Computed values

| Crystal | Symmetry | Case | lab value | Method | Result |
|---|---|---|---|---|---|
| hcp elemental ruthenium (101̄0) surface | P6₃/mmc | 7.1-Å-thick slab | - | PET-OMat-S (machine-learned potential) | surface energy 2.8 J/m2 |
| titanium (0 0 1) surface | Fm3̄m | 8.2-Å-thick slab | bulk Ti (P63/mmc): band gap 0 eV (a metal, no gap) | GGA-PBEsol | calculated bandgap 0.0 eV |
| BGaAlP₃ (0 1 0) surface | Imm2 | 7.2-Å-thick slab | - | PBE+D3 | calculated bandgap 0.2 eV |
| Cu₃Al₂ intermetallic | C2/m | - | - | GGA-PBEsol | density of states N(E) averaged over approximately E_F ± 0.2 eV 0.200 states/eV per atom |